Computed values

| Crystal | Space group | System | Theory | Remark | Result | measured |
|---|---|---|---|---|---|---|
| SnNi$_{4}$SiO$_{8}$ | F$\bar{4}$3m | at 8 GPa | r²SCAN+rVV10 | - | highest spin moment of any atom 1.661 Bohr magnetons | - |
| TbFCl$_{2}$ | C2/c | - | TASK | - | highest spin moment of any atom 5.805 Bohr magnetons | - |
| nickel diarsenate (Ni$_{2}$As$_{2}$O$_{7}$) | C2/m | at 15 GPa | DFT-PBEsol | - | highest spin moment of any atom 1.576 Bohr magnetons | - |
| copper(II) metavanadate (CuV$_{2}$O$_{6}$) | P$\bar{1}$ | -1% uniaxial strain along [001] | rev-vdW-DF2+U | - | highest spin moment of any atom 0.749 Bohr magnetons | CuV2O6 (P-1): ordered moment = 0.72 μB (for Cu, assuming one of two possible magnetic structures, extrapolated to 0 K, by neutron diffraction, on a powder) |
| manganese monotelluride (MnTe) | Cmc2$_{1}$ | +2.4% uniaxial strain along [100], other dimensions held | DFT (LDA) | - | highest spin moment of any atom 4.510 Bohr magnetons | unstrained MnTe (NiAs type, P63/mmc): ordered moment = 5 μB (for Mn) |
| MnMgTeO$_{6}$ | P312 | - | LDA+U | not the ground state | highest spin moment of any atom 2.902 Bohr magnetons | - |
| Ba$_{3}$CoO$_{6}$ (barium cobalt oxide) | C2/m | - | HSE12s | - | highest spin moment of any atom 2.203 Bohr magnetons | - |
| PrSF | P4/nmm | - | B1WC | - | highest spin moment of any atom 1.905 Bohr magnetons | - |
| copper(II) metasilicate (CuSiO$_{3}$) | Pmma | -0.5% biaxial strain in the (001) plane | PBEsol+SOC | not the ground state | highest spin moment of any atom 0.634 Bohr magnetons; maximum magnitude of the site-projected orbital moment 0.063 Bohr magnetons | - |
| NiVF$_{6}$ (nickel vanadium fluoride) | R$\bar{3}$ | - | DFT-HSE06 | not the ground state | highest spin moment of any atom 1.803 Bohr magnetons | - |
| Sc$_{2}$MnNbO$_{7}$ (scandium manganese niobium oxide) | Cm | - | vdW-DF-cx | - | highest spin moment of any atom 3.417 Bohr magnetons | - |
| K$_{2}$NaCuF$_{6}$ (potassium sodium copper fluoride) | Fm$\bar{3}$m | - | DFT-HSE06 | - | highest spin moment of any atom 1.309 Bohr magnetons | - |
| FeK$_{2}$GeTe$_{4}$ | I$\bar{4}$2m | +1% uniaxial strain along [001], other dimensions held | mTASK | doubtful: the run may have ended in a false, metastable or unconverged electronic or spin state | highest spin moment of any atom 3.687 Bohr magnetons | - |
| Rb$_{2}$MnI$_{4}$ (rubidium manganese iodide) | I4/mmm | - | HISS | - | highest spin moment of any atom 4.713 Bohr magnetons | - |
| VCrBa$_{2}$SO$_{5}$ | I4mm | - | PBEsol+SOC | not the ground state | highest spin moment of any atom 2.621 Bohr magnetons; maximum magnitude of the site-projected orbital moment 0.048 Bohr magnetons | - |
| vanadium(IV) selenide (VSe$_{2}$) | R3m | at 2 GPa | r²SCAN+D3(BJ) | - | highest spin moment of any atom 1.073 Bohr magnetons | - |
| GeVTe3 | R-3 | - | DFT-HSE06 | - | highest spin moment of any atom 2.122 Bohr magnetons | - |
| NiZrO3 | R-3 | - | PBEsol+U | - | highest spin moment of any atom 1.804 Bohr magnetons | - |
| LiNi | R-3m | on the lattice of MgNi | PBEsol+SOC | - | highest spin moment of any atom 0.123 Bohr magnetons; maximum magnitude of the site-projected orbital moment 0.020 Bohr magnetons | - |
| CsLiMnTe$_{2}$ (cesium lithium manganese telluride) | I$\bar{4}$m2 | - | DFT-r2SCAN | not the ground state | highest spin moment of any atom 4.554 Bohr magnetons | - |
| Cu2InSbO6 | R3 | - | TASK | - | highest spin moment of any atom 0.712 Bohr magnetons | - |
| paramontroseite vanadium(IV) oxide | Pnma | +3.6% shear strain between [001] and [100] | DFT-HSE06 | - | highest spin moment of any atom 0.889 Bohr magnetons; energy relative to the unstrained structure 2.048 meV/atom; stress in shear 1.691 GPa | - |
| NaFeO$_{3}$ (sodium iron oxide) | R$\bar{3}$ | - | PBEsol+SOC | - | highest spin moment of any atom 2.097 Bohr magnetons; maximum magnitude of the site-projected orbital moment 0.001 Bohr magnetons | - |
| Gd3RbTl2S6 | C2/m | - | DFT (LDA) | - | highest spin moment of any atom 6.906 Bohr magnetons | - |
| ReTiSeTe$_{3}$ | P3m1 | - | rVV10 | doubtful | highest spin moment of any atom 0.171 Bohr magnetons | - |
| Ca5VO6 | C2/m | -2% uniaxial strain along [010] | DFT-HSE06 | not the ground state | highest spin moment of any atom 2.457 Bohr magnetons; energy relative to the unstrained structure 3.370 meV/atom; uniaxial normal stress (compression negative) -4.164 GPa | - |
| GaMoOCl$_{4}$ | C2 | - | r²SCAN+rVV10 | - | highest spin moment of any atom 0.845 Bohr magnetons | - |
| MnNiPdS$_{6}$ (manganese nickel palladium sulfide) | P312 | - | MS2 | not the ground state | highest spin moment of any atom 2.814 Bohr magnetons | - |
| Ba2CrSbO6 | Fm-3m | - | PBEsol+U | - | highest spin moment of any atom 2.861 Bohr magnetons | - |
| CuSn$_{2}$O$_{2}$Cl$_{2}$ | C2/m | - | DFT-r2SCAN | - | highest spin moment of any atom 0.639 Bohr magnetons | - |
| Ba$_{2}$V$_{3}$O$_{9}$ (barium vanadium oxide) | P2$_{1}$ | - | DFT-HSE06 | - | highest spin moment of any atom 0.781 Bohr magnetons | - |
| K$_{3}$LaTb$_{2}$S$_{6}$ (potassium lanthanum terbium sulfide) | C2/m | - | DFT-HSE06 | - | highest spin moment of any atom 5.900 Bohr magnetons | - |